Simulation summary

We ran GGA-PBEsol on MoMgN₂ (space group P6₃mc, #186) and found that its median optical transition energy E_med is 3.879 eV.
We ran r²SCAN+D3(BJ) on C₁₈H₁₀Cl₂ (space group P1̄, #2) (remark: doubtful: two programs disagree under rVV10) and found that its lattice parameter a is 3.771 Å. As measured, it has a = 3.861, b = 8.664, c = 19.686 Å (single crystal, 293 K, single-crystal X-ray diffraction, on the paper's own axes).
When VCr2InB4 (space group Pmmm) is calculated with N12, the volume is 9.6 A^3/atom.
When AlGaSTeSe (space group P1, #1) is calculated with GGA-PBEsol, the relative energy taking the P1 atomic ordering with 71% unlike-species pairs as zero is 7.744 meV per atom.
We ran GW (G₀W₀@r²SCAN) on CuSrSF (space group P4/nmm, #129) and found that its computed energy gap is 2.77 eV. Experiment gives it a band gap of 3.1 eV.
We ran HSE06 hybrid DFT on HgZrMg (space group P4/nmm, #129) and found that its volume is 21.6 A^3/atom.
We ran GGA-PBEsol on CrGaAl2 (space group I4/mmm) and found that its net magnetic moment μ is 0.00 μ_B/atom.
We ran GGA-PBEsol on SnCuSiP₃ (space group Cm, #8) and found that its formation energy from the elements is -0.10 eV per atom.
When GaNb₂C MAX phase (space group P6₃/mmc, #194) (-0.5% uniaxial strain along [0001]) is calculated with GGA-PBEsol, the volume is 14.1 A^3/atom.
When Rh₂USi₂ (space group Fmmm, #69) is calculated with TM, the net magnetic moment μ is 0.00 μ_B/atom.
When Al₃Ag₃Co₂ (space group P4/mmm, #123) is calculated with SOGGA (remark: doubtful: it includes the strain energy of another functional's geometry), the formation energy from the elements is -0.09 eV per atom.
When AlIn₃P₂Sb₂ (space group Pm, #6) is calculated with MS1 (remark: doubtful: it includes the strain energy of another functional's geometry), the formation energy from the elements is -0.17 eV per atom.
When CuZnAlSe3 (space group Cm) is calculated with SevenNet-l3i5 (machine-learned potential), the polycrystalline shear modulus in the Voigt-Reuss-Hill approximation is 23.90 GPa, the Hill-averaged Young's modulus is 63.47 GPa, the Hill-averaged Poisson ratio is 0.328, the longitudinal sound speed in the polycrystalline material is 4.414 km s⁻¹, the aggregate shear-wave velocity VS is 2.235 km s⁻¹ and the θD^el is 263.4 K.
When ordered In₀.₅Al₀.₅As (space group P3m1, #156) (-1% biaxial strain in the (11-20) plane) is calculated with GGA-PBEsol, the lowest ω_opt(Γ) (< 0 if imaginary) is 48.34 cm⁻¹.
When NiPtPd₂Si₄ (space group Amm2, #38) is calculated with PET-OMat-S (machine-learned potential), the volume is 13.9 A^3/atom.
We ran HSE06+D3(BJ) on C₂₆H₁₀N₄Se₄ (space group P1̄, #2) and found that its computed energy gap is 0.79 eV.